beta-MoNi4, (1 0 0) slab, 5.7 Å film
functional: HSE06
theoretical band-gap energy: 0.0 eV
experiment: bulk MoNi4 (I4/m): band gap 0 eV (metallic, no gap)